Calculations on NbTaSb2 (Imm2) with PBE0 yield a calculated bandgap of 0.00 eV. With rigid-ion Morse (force field), we obtain for cubic ZrBaO3 (relaxed from P4mm) a volume of 14.8 Å^3/atom. As measured, ZrBaO3 (Pm-3m) has a volume of 14.73 Å³/atom (diffraction).